Simulation summary

According to GGA-PBEsol, Ti2CoSi (space group F-43m) has a D(E) averaged from about 0.2 eV below to about 0.2 eV above E_F of 0.373 states/eV per atom, an average Fermi velocity of 1.327 10⁵ m/s, a spin polarization around the Fermi energy of 26.36 % and a highest spin moment of any atom of 1.388 Bohr magnetons.
At the optB86b-vdW level, Ag3AuSe2 (space group R32) (-1% uniaxial strain along [11-20]) shows a D(E) averaged from about 0.2 eV below to about 0.2 eV above E_F of 0.067 states/eV per atom.
According to LDA, PtRh2Cu (space group Cmmm) has a D(E) averaged from about 0.2 eV below to about 0.2 eV above E_F of 1.555 states/eV per atom and an average Fermi velocity of 3.026 10⁵ m/s.
According to rMS-RPBEl, NbTaSi4 (space group Cm) has a D(E) averaged from about 0.2 eV below to about 0.2 eV above E_F of 0.549 states/eV per atom.
At the r²SCAN level, ZrAu2In (space group Pmmm) (on the lattice of ZrIr2In) shows a D(E) averaged from about 0.2 eV below to about 0.2 eV above E_F of 0.519 states/eV per atom, an average Fermi velocity of 5.828 10⁵ m/s, a directionally averaged bare plasma frequency of 5.989 eV and a ρ × λ (directional average) of 9.700 10⁻¹⁶ Ω m².
Measurements on ZrN (Fm-3m) find a plasma energy of 7.35 eV (film, 295 K, Drude-Lorentz fit to published optical spectra), a plasma energy of 7.66 eV (film, 295 K, Drude-Lorentz fit to published optical spectra) and a plasma energy of 8.07 eV (film, 295 K, Drude-Lorentz fit to published optical spectra). At the GGA-PBEsol level, rock-salt zirconium nitride (space group Fm-3m) (-1.2% uniaxial strain parallel to [001]) shows a D(E) averaged from about 0.2 eV below to about 0.2 eV above E_F of 0.323 states/eV per atom, an average Fermi velocity of 10.34 10⁵ m/s, a directionally averaged bare plasma frequency of 8.949 eV, an in-plane Drude plasma frequency of 8.929 eV, a bare c-axis plasma frequency ω_p,c of 8.991 eV and a ρ × λ (directional average) of 6.591 10⁻¹⁶ Ω m².
According to r²SCAN, La2Co4Bi3As (space group Amm2) has a D(E) averaged from about 0.2 eV below to about 0.2 eV above E_F of 0.329 states/eV per atom, a spin polarization around the Fermi energy of 49.08 % and a highest spin moment of any atom of 1.540 Bohr magnetons.
At the MS2 level, HgAlSc2 (space group Fm-3m) (same cell size and shape as Sc2AlIn) shows a D(E) averaged from about 0.2 eV below to about 0.2 eV above E_F of 0.749 states/eV per atom and an average Fermi velocity of 3.236 10⁵ m/s.
At the HISS level, SnIn3Au2 (space group P-4m2) shows a D(E) averaged from about 0.2 eV below to about 0.2 eV above E_F of 0.307 states/eV per atom.
At the LDA level, AlCuAu4 (space group Cmmm) shows a D(E) averaged from about 0.2 eV below to about 0.2 eV above E_F of 0.314 states/eV per atom.
At the vdW-DF3-opt1 level, L12 Ir3Ti (biaxially strained by +2% in the (111) plane) shows a D(E) averaged from about 0.2 eV below to about 0.2 eV above E_F of 0.747 states/eV per atom, an average Fermi velocity of 4.617 10⁵ m/s, a strain energy per atom of 23.31 meV/atom and an average in-plane stress (tensile positive) of 12.59 GPa.
At the N12-SX level, Hf3Ti (space group P4/mmm) shows a D(E) averaged from about 0.2 eV below to about 0.2 eV above E_F of 1.086 states/eV per atom and an average Fermi velocity of 4.315 10⁵ m/s.